Computed values

Compound; Symmetry; Case; observed; Functional; Volume per atom [A^3/atom]
Ge₂SnCl₇F; Cm; -; -; r²SCAN+rVV10; 25.2
CsY₅S₈; C2/m; (001)-plane biaxial strain: -2.4%; -; r²SCAN; 26.6
YPd₅Al₄; P4/mmm; uniaxially strained by -0.75% along [100]; -; HISS; 15.4
CuAl₂S₃I; Cm; uniaxially strained by +1.5% along [100]; -; HSE; 22.9
Cd3BeS2Te2; Pm; +0.75% biaxial strain in the (001) plane; -; GGA-PBEsol; 26.4
Li2CdSiTe4; I-42m; -; -; GGA-PBEsol; 29.7
MnFe6Ge6; P6/mmm; -; -; GGA-PBEsol; 12.9
W₂Ru₅; R3̄m; (0001)-plane biaxial strain: -1.2%; -; GGA-PBEsol; 13.9
BaCaAl₄O₈; Pm; (100)-plane biaxial strain: -1.5%; -; PET-OMat-S (machine-learned potential); 11.4
NbMo₇; P4/mmm; under an applied pressure of 10 GPa; -; revTPSS; 15.2
Mg2Hg2ZnS5; R3m; -; -; HSE; 23.4
Cs₂TlI₃; Immm; -; -; HSE; 54.5
Ti4InN2S; P-6m2; -2.4% biaxial strain in the (11-20) plane; -; GGA-PBEsol; 12.5
MnP-type iridium monosilicide; -; -; volume = 13.99 Å³/atom (diffraction); PET-MAD-S 1.6 (machine-learned potential); 14.4
BaPbAl₄Se₄Te₄; C222; -; -; SCAN; 31.2
Sc₂InTe; R3̄m; -; -; MACE-MPA-0 (machine-learned potential); 24.9